Simulation summary

At the vdW-DF2 level, rhombohedral ScSbNi2O6 (R3, no. 146) (-1% biaxial strain in the (11-20) plane) (remark: not the ground state) shows a maximum local spin moment of 1.581 μB. Experimentally, unstrained ScSbNi2O6 (R3) has an ordered moment of 1.72 μB (for Ni, 4 K, neutron powder diffraction).
According to PBEsol+SOC, hexagonal Co3HoB2 (P6/mmm, no. 191) (+3% uniaxial strain along [11-20], other dimensions held) has a maximum local spin moment of 3.563 μB. In the lab, unstrained Co3HoB2 (phase not stated) shows an ordered moment of 5.08 μB (for Ho, 4.5 K, neutron diffraction).
At the r2SCANh level, cubic AgMoFr2Cl6 (Fm-3m, no. 225) shows a maximum local spin moment of 2.319 μB.
According to HSE06, rhombohedral SbRuF6 (R-3, no. 148) (remark: doubtful: it relaxed to a cell whose proportions differ from the given one's by over 8%) has a maximum local spin moment of 0.752 μB.
According to HSE06, rhombohedral ScGdO2 (R-3m, no. 166) (at 12 GPa) has a maximum local spin moment of 6.837 μB.
According to r2SCAN+rVV10, monoclinic AlNiF6 (C2/m, no. 12) (on the lattice of PtAlF6) has a maximum local spin moment of 0.970 μB.
At the N12 level, tetragonal Cd3MnSe4 (P-42m, no. 111) (on the lattice of MnHg3Se4) shows a maximum local spin moment of 4.170 μB.
According to TASK, monoclinic NiCuBa2O4 (C2/m, no. 12) (-3% biaxial strain in the (001) plane, other dimensions held) has a maximum local spin moment of 0.516 μB.
According to r²SCAN, Sr2RuAlO6 (Fm-3m) (+1.5% biaxial strain in the (001) plane, other dimensions held) (remark: not the ground state) has a maximum local spin moment of 1.718 μB, a ΔE vs. the undeformed cell of 6.659 meV atom⁻¹ and a mean in-plane stress σ_∥ (positive = tensile) of 5.971 GPa.
According to r²SCAN, Li3UO4 (I4/mmm) (+2% uniaxial strain along [100]) has a maximum local spin moment of 0.821 μB, a ΔE vs. the undeformed cell of 2.484 meV atom⁻¹ and a stress along the uniaxial loading direction (positive for tension) of 3.719 GPa.
According to HSE06, trigonal Ga2CrO4 (P-3m1, no. 164) has a maximum local spin moment of 3.283 μB.
At the HSE06 level, tetragonal RuRb2ClBr5 (I4mm, no. 107) shows a maximum local spin moment of 1.551 μB.
At the AM05 level, rhombohedral PtMnF6 (R-3, no. 148) (+2% uniaxial strain along [11-20]) shows a maximum local spin moment of 4.450 μB.
At the PBEsol level, triclinic V2CuO6 (P-1, no. 2) (+1% uniaxial strain along [001]) shows a maximum local spin moment of 0.563 μB, a ΔE vs. the undeformed cell of 0.222 meV atom⁻¹ and a stress along the uniaxial loading direction (positive for tension) of 0.561 GPa. Experimentally, unstrained V2CuO6 (triclinic, P-1) has an ordered moment of 0.7 μB (for Cu, 0 K, powder neutron diffraction with NMR extrapolation).
According to PBEsol, monoclinic GeCu2O4 (C2/c, no. 15) (-1.2% uniaxial strain along [100]) has a maximum local spin moment of 0.562 μB, a ΔE vs. the undeformed cell of 1.067 meV atom⁻¹ and a stress along the uniaxial loading direction (positive for tension) of -2.561 GPa. As measured, unstrained GeCu2O4 (I41/amd) has an ordered moment of 0.89 μB (for Cu, 2 K, neutron powder diffraction).
At the PBEsol+SOC level, monoclinic FeRbSe2 (C2/c, no. 15) shows a maximum local spin moment of 3.055 μB and a maximum magnitude of the site-projected orbital moment of 0.077 μB. In the lab, FeRbSe2 (C2/c) shows an ordered moment of 2.66 μB (for Fe, moment perpendicular to chain).